Calculated properties

Calculations on YbB6 in Pm-3m with PBEsol yield a longitudinal sound velocity of 6.80 km s⁻¹, a transverse acoustic velocity of 3.73 km s⁻¹ and a Debye temperature of 517 K. Measurements on YbB6 (Pm-3m) find a Debye temperature of 265 K.

Calculations on NaCl-type LuN with AM05 yield a cell parameter a of 4.711 Å. As measured, it has a = 4.76 Å (NaCl type).

With PBE, we obtain for tetragonal BiOBr (remark: it relaxed far from the starting structure) an average volume per atom of 25 A^3/atom. Experimentally, it has a volume of 20.64 Å³/atom (diffraction).

With revPBE+D3, Reuss's bound, as under hydrostatic pressure, we obtain for antigorite m = 17 (Mg48Si34O85(OH)62) a compression modulus of 63 GPa.

Calculations on CsPbI2Br in Pnma with rev-vdW-DF2 yield a theoretical minimum direct band gap of 1.88 eV.

With OFR2, we obtain for Ti2Ga in P6_3/mmc an average volume per atom of 16 A^3/atom. When Ti2Ga (P63/mmc) is measured, the volume is 16.15 Å³/atom (diffraction).

Calculations on half-Heusler HfPdSn with PBE0 yield a theoretical minimum direct band gap of 2.40 eV.

Calculations on LaTi2Al20 in Fd-3m with HSEsol yield a net magnetization of 0.0 μB/atom.

Calculations on Au2HfAl in Fm-3m with LDA yield an average volume per atom of 17 A^3/atom.

Calculations on Na2In2SiS6 in Cc (on the r2SCAN structure) with GLLB-SC yield a theoretical E_gap of 4.5 eV. Measurements on it find a band gap of 3.27 eV (monoclinic).

With HSE06, we obtain for Mg7Si4O14(OH)2 in C2 a compression modulus of 143 GPa. Experimentally, Mg1.75SiH0.5O4 (alloy, hydrous wadsleyite, Imma) has a bulk modulus of 153 GPa (single crystal, 298 K, K0' fixed at 4, X-ray diffraction).

With PBE0, we obtain for β-K2SO4 (remark: the highest polar mode's) a zone-centre transverse optical phonon frequency of 1184 cm^-1.

Calculations on chalcopyrite ZnSiP2 in I-42d with LDA yield a static εr of 12. Measurements on it find a static permittivity of 11.52 (average over crystal directions).

Calculations on xenotime-type ScPO4 with LDA (remark: the highest of several in any direction) yield a wavenumber of the LO mode at the zone centre of 1204 cm^-1.

Calculations on double perovskite Ca2AlNbO6 with r2SCAN+D4 yield an average volume per atom of 11 A^3/atom.

Calculations on zincospiroffite (Zn2Te3O8) with PBE yield a clamped-ion dielectric permittivity ε(∞) of 4.31.

Calculations on chalcopyrite AgGaSe2 with r2SCAN0 yield a cell parameter a of 6.010 Å and a c-axis length of 10.925 Å. In experiments on it, a = 5.985, c = 10.9 Å (chalcopyrite, 298 K).

Calculations on cubic GeTe in Fm-3m with PBE+D3 yield an average volume per atom of 26 A^3/atom. When it is measured, the volume is 26.81 Å³/atom (diffraction).

Calculations on CsSbSe2 in P2_1/c (on the r2SCAN+rVV10 structure) with G₀W₀@r2SCAN yield a theoretical minimum direct band gap of 2.62 eV.

With optB86b-vdW, we obtain for B19 TiPd in Pmma a cell parameter a of 4.557 Å, a b of 2.773 Å and a c-axis length of 4.859 Å. In experiments on TiPd (Pmma), a = 4.55 Å (powder, X-ray diffraction, on the paper's own axes).

With LAK, we obtain for Tl4Ta2S11 in P-1 a formation energy per atom of -0.7 eV atom⁻¹.

Calculations on rutile MnF2 with vdW-DF3-opt2 yield a formation energy per atom of -2.4 eV atom⁻¹. As measured, MnF2 (P42/mnm) has a formation enthalpy of -190 kcal/mol (298 K).

Calculations on KDP-type NH6AsO4 (on the r2SCAN+D4 structure) with r2SCAN (remark: of the electrons alone, at long wavelengths) yield an optical refractive index of 1.58 and a birefringence of 0.0898. In experiments on NH6AsO4 (I-42d), the refractive index is 1.5766 (at 589 nm, in the basal plane, 298 K).

With BEEF-vdW, we obtain for rock-salt EuSe in Fm-3m a net magnetization of 3.5 μB/atom. When it is measured, the saturation moment per atom is 3.35 μB (NaCl type, 0 K, ferromagnetic state in applied field).

Calculations on Bi12TiO20 in I23 with r2SCAN+rVV10 yield an average volume per atom of 16 A^3/atom. Measurements on it find a volume of 16.09 Å³/atom (293 K, diffraction).

With PBE0, we obtain for BaNd2Ti3O10 in P21/m (remark: it relaxed far from the starting structure) a static εr of 102. In experiments on BaNd2Ti3O10 (phase not stated), the static permittivity is 60 (ceramic, at 4.2 GHz).

With optB88-vdW, we obtain for B2 ScCu a cell parameter a of 3.241 Å. In experiments on ScCu (Pm-3m), a = 3.256 Å (CsCl type, 298 K).

Calculations on Fe2P in P-62m with PBE0 yield a site-resolved spin magnetic moment of Fe of 3.07 μB. Experiment gives Fe2P (P-62m) an ordered moment of 1.7 μB (single crystal, for Fe, 77 K, polarized neutron diffraction at liquid-nitrogen temperature).

Calculations on scheelite-type SrMoO4 in I4_1/a with HSE06 yield an average volume per atom of 15 A^3/atom. When it is measured, the volume is 14.64 Å³/atom (298 K, diffraction).

Calculations on EuF2 in Fm-3m with r2SCAN0 yield an average volume per atom of 16 A^3/atom. Measurements on EuF2 (Fm-3m) find a volume of 16.23 Å³/atom (diffraction).

Calculations on Na2SiO3 in Cmc2_1 with r2SCAN+D4 yield a formation energy per atom of -2.6 eV atom⁻¹. When it is measured, the formation enthalpy is -383.91 kcal/mol, or -2.7747 eV/atom (298 K).

Calculations on AuTeI in P2_1/c (on the r2SCAN+rVV10 structure) with DD-r2SCANH with spin-orbit coupling yield a theoretical minimum direct band gap of 1.34 eV. Experiment gives it an optical gap of 0.9 eV (approximate value, spectral reflectance).